When TaSi2 (C40, P6222) is measured, the density is 9140 kg/m³.
Task: estimate the PBE result for TaSi₂ (space group Cmcm, No. 63).
Answer: mass per unit volume 8.654 g/cm3, average distance from each atom to its closest neighbor 2.531 angstrom, length of lattice vector a 3.564 angstrom, b lattice parameter 14.27 angstrom, c-axis length 3.578 angstrom and average nearest-neighbor distance at the 10-coordinate Ta site 2.722 angstrom

Q: What does MACE-MPA-0 (machine-learned potential) give for MnFeCoNi₅ (space group Pmm2, No. 25)?
A: The cell volume per atom is 11.3 Å³ per atom.

Q: What does PET-OMat-S (machine-learned potential) give for ordered W₀.₇₅Mo₀.₂₅Ge₀.₂₅Si₁.₇₅ (space group Pm, No. 6) (biaxially strained by -3% in the (010) plane, cell otherwise fixed)?
A: The elastic strain energy is 47.63 meV per atom and the mean in-plane normal stress in the tension-positive convention is -19.92 GPa.

Q: What does PBE give for WSiC₂ (space group P6₃mc, No. 186) (biaxially strained by -3.6% in the (101̄0) plane, cell otherwise fixed)?
A: The theoretical VBM–CBM gap is 0.00 eV.

In experiments on SiC (3C (zinc blende), F-43m), the highest zone-centre phonon is 797.5 cm⁻¹ (292 K, FTIR reflectance).
Task: estimate the GFN1-xTB (tight binding) result for 4H-SiC (space group P63mc) (remark: without LO-TO splitting).
Answer: highest Γ-point phonon frequency 759 cm⁻¹

Task: estimate the r2SCAN result for CdTe (space group P6₃/mmc, No. 194) (constrained to the MnTe lattice) (remark: doubtful).
Answer: N(E) within ~0.2 eV of EF 0.137 states/eV per atom

Q: What does PBE give for Pb₃As₂O₈ (space group C2, No. 5)?
A: The electron effective mass is 1.24 m₀.

Task: estimate the r2SCAN result for Ti₂ZrMoC₄ (space group C2/m, No. 12).
Answer: N(E) within ~0.2 eV of EF 0.327 states/eV per atom

Q: What does PBE give for Cr₃FeO₆ (space group R3, No. 146) (-3% isotropic strain within the (0001) plane)?
A: The lattice strain perpendicular to the (0001) planes is 3.172 %.

Q: What does PET-OMat-S (machine-learned potential) give for Mg3ZnTe4 (space group Pm-3m) (remark: without LO-TO splitting)?
A: The highest Γ-point phonon frequency is 175 cm⁻¹.

Q: What does PBEsol give for Fe9Co5Ni2 (space group P4/mmm) (-3.6% uniaxial strain along [100])?
A: The N(E) within ~0.4 eV of EF is 0.946 states/eV per atom, the spin polarization near the Fermi level is -59.83 %, the maximum local spin moment is 2.658 μ_B and the uniaxial stress (tension positive) is -4.197 GPa.

Q: What does r2SCAN give for CdSb-type ZnSb?
A: The maximum distance from Zn to its first-shell neighbors is 2.860 angstrom.

Experiment gives unstrained HfO2 (phase not stated) a smallest direct gap of 5.9 eV.
Q: What does HSE06@PBE give for orthorhombic-I HfO2 (space group Pbca) (-1.6% biaxial strain in the (001) plane)?
A: The theoretical Eg^dir is 5.888 eV.

Q: What does HSE06@PBE give for ordered In₀.₅Ga₀.₅Se (space group R3m, No. 160)?
A: The theoretical VBM–CBM gap is 0.99 eV.

Experiment gives unstrained CsO4Cl (F-43m) a volume of 21.01 Å³/atom (diffraction).
Task: estimate the PBE result for cubic CsO₄Cl (uniaxial strain ∥ [110]: +0.5%).
Answer: cell volume per atom 22.1 Å³ per atom

Q: What does HSE06 give for K6NI3 (space group Fm-3m) (on the lattice of Tl6NI3)?
A: The theoretical Eg^dir is 0.670 eV.

Q: What does RPBE give for MnFePd₆ (space group P4/mmm, No. 123) (-0.75% isotropic strain within the (001) plane)?
A: The N(E) within ~0.2 eV of EF is 0.676 states/eV per atom, the spin polarization near the Fermi level is -22.67 % and the maximum local spin moment is 4.015 μ_B.

As measured, unstrained Ta2O5 (Amm2) has a band gap of 4.0 eV (powder, diffuse reflectance).
Q: What does r2SCAN give for Ta2O5 (space group Pmmn) (-1.5% biaxial strain in the (001) plane)?
A: The theoretical Eg^dir is 3.633 eV.

Q: What does SevenNet-l3i5 (machine-learned potential) give for MgRe₄O₈ (space group R3̄m, No. 166) (remark: doubtful: it relaxed to a cell whose proportions differ from the given one's by over 8%)?
A: The C44 is 62.20 GPa, the Poisson's ratio (Hill) is 0.323, the aggregate compressional wave velocity VP is 4.831 km/s, the transverse elastic wave velocity in the polycrystal is 2.472 km/s and the Debye temperature from elastic constants is 372.5 K.

Q: What does PET-MAD-S 1.6 (machine-learned potential) give for ZnAg₃ (space group Cmmm, No. 65)?
A: The wavenumber of the lowest-lying optical phonon at the Brillouin zone centre (negative if imaginary) is 37.05 cm⁻¹.

Task: estimate the PBE result for ordered CdS₀.₇₅Se₀.₂₅ (space group P3m1, No. 156) (biaxially strained by -1.5% in the (0001) plane, cell otherwise fixed).
Answer: average distance from each atom to its closest neighbor 2.560 angstrom, shortest Se–X distance (X in the first shell) 2.623 angstrom and maximum distance from Se to its first-shell neighbors 2.661 angstrom

Task: estimate the r2SCAN result for Ag2CoV2O7 (space group P-421m).
Answer: maximum local spin moment 2.630 μ_B

Task: estimate the SCAN result for CeCo2GeSi (space group I4mm).
Answer: magnetization M 0.26 μ_B/atom

Task: estimate the PBE result for Cs₂ZrF₄Br₂ (space group P4/mmm, No. 123) (uniaxial strain ∥ [001]: -1%).
Answer: length of lattice vector a 4.520 angstrom, mass per unit volume 3.947 g/cm3, average distance from each atom to its closest neighbor 2.630 angstrom, shortest Zr–X distance (X in the first shell) 1.981 angstrom, maximum distance from Zr to its first-shell neighbors 1.981 angstrom and average strain perpendicular to the loading direction 0.035 %